Calculations on Co2YCaGe2 (P-3m1) with PBEsol (remark: without LO-TO splitting) yield a highest phonon wavenumber at q = 0 (without LO–TO splitting) of 258 cm⁻¹.

Calculations on AlPdZrLi (F-43m) with PBEsol (remark: without LO-TO splitting) yield a highest phonon wavenumber at q = 0 (without LO–TO splitting) of 411 cm⁻¹.

With PBEsol, we obtain for CsCl-type KH (Pm-3m) (+2.4% biaxial strain in (001), no Poisson relaxation) (remark: without LO-TO splitting) a highest phonon wavenumber at q = 0 (without LO–TO splitting) of 387 cm⁻¹.

Calculations on Cd5SSeTe3 (R3m) (-1.6% uniaxial strain along [0001]) with HSE06 (remark: without LO-TO splitting) yield a highest phonon wavenumber at q = 0 (without LO–TO splitting) of 275 cm⁻¹.

With PBEsol, we obtain for ordered Cd0.2Zn0.8Te (I-4m2) (remark: without LO-TO splitting) a highest phonon wavenumber at q = 0 (without LO–TO splitting) of 195 cm⁻¹.

With r2SCAN, we obtain for Sn2Cu2Ca (C2/m) (uniaxial [001] strain of -0.5%) (remark: without LO-TO splitting) a highest phonon wavenumber at q = 0 (without LO–TO splitting) of 220 cm⁻¹.

Calculations on TaAg3S3Te (R3m) with PBEsol (remark: without LO-TO splitting) yield a highest phonon wavenumber at q = 0 (without LO–TO splitting) of 392 cm⁻¹.

With HSE06, we obtain for Nb5Hf (Cmmm) (remark: without LO-TO splitting) a highest phonon wavenumber at q = 0 (without LO–TO splitting) of 186 cm⁻¹.

Calculations on CaSiO3 (P212121) with r2SCAN (remark: without LO-TO splitting) yield a highest phonon wavenumber at q = 0 (without LO–TO splitting) of 1073 cm⁻¹.

Calculations on ZrSeS4 (P2/m) with rVV10 (remark: without LO-TO splitting) yield a highest phonon wavenumber at q = 0 (without LO–TO splitting) of 315 cm⁻¹.

With PBEsol, we obtain for LuLaO3 (P3m1) (remark: without LO-TO splitting) a highest phonon wavenumber at q = 0 (without LO–TO splitting) of 516 cm⁻¹.

Calculations on InGaBSb3 (Imm2) with PET-MAD-S 1.6 (machine-learned potential) (remark: without LO-TO splitting) yield a highest phonon wavenumber at q = 0 (without LO–TO splitting) of 497 cm⁻¹.

With PBEsol, we obtain for AgCd3Ba2Ge4 (C222) (remark: without LO-TO splitting) a highest phonon wavenumber at q = 0 (without LO–TO splitting) of 214 cm⁻¹.

With PET-OMAD-S (machine-learned potential), we obtain for TiSe2 (Pbcn) (under biaxial strain of -2.4% in the (001) plane) (remark: without LO-TO splitting) a highest phonon wavenumber at q = 0 (without LO–TO splitting) of 314 cm⁻¹.

With SevenNet-l3i5 (machine-learned potential), we obtain for Mg4BaGe2Si (P4/mmm) (remark: without LO-TO splitting) a highest phonon wavenumber at q = 0 (without LO–TO splitting) of 214 cm⁻¹.

With r2SCAN, we obtain for Sn2Ge2SSe3 (R3m) (+1.5% uniaxial strain along [11-20]) (remark: without LO-TO splitting) a highest phonon wavenumber at q = 0 (without LO–TO splitting) of 237 cm⁻¹.

With PET-MAD-S 1.6 (machine-learned potential), we obtain for AlRbSi (P-6m2) (remark: without LO-TO splitting) a highest phonon wavenumber at q = 0 (without LO–TO splitting) of 437 cm⁻¹.

Calculations on TiB3N4 (Pm) with GFN1-xTB (tight binding) (remark: without LO-TO splitting) yield a highest phonon wavenumber at q = 0 (without LO–TO splitting) of 1113 cm⁻¹.

With r2SCAN, we obtain for Sc2C3N6 (C2/m) (remark: without LO-TO splitting) a highest phonon wavenumber at q = 0 (without LO–TO splitting) of 2137 cm⁻¹.

With PBEsol, we obtain for InPd2Y (P6_3/mmc) (at 9 GPa) (remark: without LO-TO splitting) a highest phonon wavenumber at q = 0 (without LO–TO splitting) of 207 cm⁻¹.

With HSE06, we obtain for Pb4AgNi (P4/mmm) (remark: without LO-TO splitting) a highest phonon wavenumber at q = 0 (without LO–TO splitting) of 123 cm⁻¹.

With MACE-MPA-0 (machine-learned potential), we obtain for Li2BaO2 (P-3m1) (remark: without LO-TO splitting) a highest phonon wavenumber at q = 0 (without LO–TO splitting) of 507 cm⁻¹.

Calculations on AlAuYLi (F-43m) with LDA (remark: without LO-TO splitting) yield a highest phonon wavenumber at q = 0 (without LO–TO splitting) of 342 cm⁻¹.

Calculations on γ′-Ni3Al (Pm-3m) (+1.2% biaxial strain in the (110) plane) with SevenNet-l3i5 (machine-learned potential) (remark: without LO-TO splitting) yield a highest phonon wavenumber at q = 0 (without LO–TO splitting) of 318 cm⁻¹.

With PBEsol, we obtain for AlZnPdTi (F-43m) (remark: without LO-TO splitting) a highest phonon wavenumber at q = 0 (without LO–TO splitting) of 262 cm⁻¹.

With HSE06, we obtain for Al4AgMg (C2/m) (+2.4% biaxial strain in (001), no Poisson relaxation) (remark: without LO-TO splitting) a highest phonon wavenumber at q = 0 (without LO–TO splitting) of 296 cm⁻¹.

Calculations on ordered Ga0.75Al0.25Sb (Amm2) (uniaxial [001] strain of -1.2%) with PET-OMAD-S (machine-learned potential) (remark: without LO-TO splitting) yield a highest phonon wavenumber at q = 0 (without LO–TO splitting) of 318 cm⁻¹.

With rev-vdW-DF2, we obtain for h-BN (P63/mmc) (remark: doubtful: the differences between the cells may be largely numerical noise or rounding; without LO-TO splitting) a highest phonon wavenumber at q = 0 (without LO–TO splitting) of 1354 cm⁻¹. In experiments on BN (P63/mmc), the highest zone-centre phonon is 1367 cm⁻¹ (hexagonal, AA' stacking, infrared spectroscopy).

Calculations on GaPt4Ge (P4/mmm) with PBEsol (remark: without LO-TO splitting) yield a highest phonon wavenumber at q = 0 (without LO–TO splitting) of 257 cm⁻¹.

Calculations on In3AlAs3Bi (R3m) with r2SCAN (remark: without LO-TO splitting) yield a highest phonon wavenumber at q = 0 (without LO–TO splitting) of 286 cm⁻¹.

With PBEsol, we obtain for Ag2Pt3 (P-3m1) (remark: without LO-TO splitting) a highest phonon wavenumber at q = 0 (without LO–TO splitting) of 185 cm⁻¹.

With PBEsol, we obtain for Co2CdP2 (I4/mmm) (under biaxial strain of -0.75% in the (100) plane) (remark: without LO-TO splitting) a highest phonon wavenumber at q = 0 (without LO–TO splitting) of 493 cm⁻¹.